Computed values

Q: What does HSE06+D3 give for β-TeO2 in Pbca?
A: The average volume per atom is 15 Å3/atom.
In experiments on TeO2 (Pbca), the volume is 15.36 Å³/atom (diffraction).

Q: What does r2SCAN+U give for Ca2FeOsO6 (calcium iron osmium oxide) in P21/m, no. 11?
A: The average volume per atom is 11 Å3/atom.

Q: What does r²SCAN give for TaNi2Zn in Fm-3m?
A: The average volume per atom is 13 Å3/atom.

Q: What does r²SCAN give for PbSb2O6-type strontium metaantimonate in P-31m, no. 162?
A: The average volume per atom is 15 Å3/atom.
As measured, it has a volume of 14.35 Å³/atom (294 K, diffraction).

Task: estimate the HSE06+D3 result for diarsenic tritelluride in Pnma, no. 62.
Answer: average volume per atom 27 Å3/atom
As measured, As2Te3 (C2/m) has a volume of 28.25 Å³/atom (diffraction).

Task: estimate the HSE06+D3 result for TaW2ReS8 (tantalum tungsten rhenium sulfide) in Cmcm, no. 63.
Answer: average volume per atom 17 Å3/atom

Q: What does r²SCAN give for K4Ga3AlO8 in Pca21?
A: The average volume per atom is 15 Å3/atom.

Task: estimate the r2SCAN+U result for copper(I) perrhenate in Cmcm, no. 63.
Answer: average volume per atom 14 Å3/atom

Q: What does r²SCAN give for Cr3Re2C4 (chromium rhenium carbide) in R3m, no. 160?
A: The average volume per atom is 9 Å3/atom.

Q: What does r2SCAN+rVV10 give for Ta3C2 (tantalum carbide) in R-3m, no. 166?
A: The average volume per atom is 13 Å3/atom.

Q: What does r²SCAN give for RuCuAl3 in P3m1?
A: The average volume per atom is 15 Å3/atom.

Task: estimate the r²SCAN result for Mn3Cu2As3 (manganese copper arsenide) in I4/mmm, no. 139.
Answer: average volume per atom 16 Å3/atom

Q: What does r2SCAN+rVV10 give for intermetallic In4Ga3Al in I4/mmm, no. 139?
A: The average volume per atom is 22 Å3/atom.

Q: What does r²SCAN give for SrGdTiVO6 in P21, no. 4?
A: The average volume per atom is 12 Å3/atom.

Q: What does r²SCAN give for NiOsTe4 (nickel osmium telluride) in P21/c, no. 14?
A: The average volume per atom is 23 Å3/atom.

Task: estimate the r2SCAN+rVV10 result for NaMg4Ag3Sb4 (sodium magnesium silver antimonide) in P-43m, no. 215.
Answer: average volume per atom 23 Å3/atom